DFT results

r²SCAN0 run on BiOF in R3̄m, no. 166 finished: computed bandgap = 5.4 eV [measured: BiOF (P4/nmm): band gap 3.93 eV (powder, diffuse reflectance)]